Computed values

r2SCAN+rVV10 predicts that Ga4Sb2S9 in P21/m has a volume of 21.6 Å³ per atom.
r²SCAN gives CrWO4 in C2/m, no. 12 a calculated least direct gap of 1.10 eV and a calculated band gap with spin-orbit coupling of 0.96 eV.
HSE06 predicts that Zr3GeO8 in I-42m has a calculated least direct gap of 5.93 eV.
r²SCAN predicts that the (201) face of La3RhIr in C2/m, no. 12 has a surface energy of 0.81 J/m².
Experimentally, TiO2 (P42/mnm) has an ionisation energy of 8.2 eV ((110) face). r²SCAN gives the (110) surface of hollandite TiO2 in I4/m an ionization potential of 8.21 eV.
r2SCANh gives Mg16S15Cl in I-43m, no. 217 a calculated band gap of 0.00 eV.
Experiment gives CuNb3O8 (P21/c) a volume of 11.67 Å³/atom (diffraction). r2SCANh predicts that CuNb3O8 in P2_1/c, no. 14 has a volume of 11.6 Å³ per atom.
an optimally tuned hybrid (PBE-based, with a spin-orbit correction) gives chalcopyrite CdSnP2 in I-42d a calculated excess of the least direct gap over the band gap, by the optimally tuned hybrid of 0.00 eV.
r2SCAN, against HSE06's band edges predicts that Pd_i in B4C in Cm, no. 8 has a defect's donor level, below the conduction-band bottom of 2.94 eV and a defect's deepest level, from the nearer band edge of 0.86 eV.
r²SCAN predicts that LaN2 in C2/c, no. 15 has a net moment of 0.00 μB per atom.
BEEF-vdW against the same mixture relaxed again gives Hf5Si4 in P4_12_12, no. 92 (compare: mixture) an energy in BEEF-vdW above the mixture of its competing phases of 8 meV per atom.
r²SCAN predicts that weberite-type La3TaO7 in Cmcm has an electronic permittivity by r2SCAN of 4.48.
r²SCAN gives AlSe in R3m, no. 160 an energy of formation of -0.84 eV per atom.
the study of adsorption in BEEF-vdW (on RPBE's structures) predicts that the (01-11) face of EuGe2-type CaSi2 has a spread of the adsorption energy of O over BEEF-vdW's ensemble of 0.42 eV, a spread of the adsorption energy of OOH over BEEF-vdW's ensemble of 0.48 eV and a spread of the adsorption energy of O less that of OOH over BEEF-vdW's ensemble of 0.27 eV.
r²SCAN predicts that the (30-32) face of HoPdIn in P-62m, no. 189 has a work function of 3.74 eV.
r²SCAN gives the (110) face of MnSc8Al7F48 in P-1, no. 2 a surface energy of 0.74 J/m².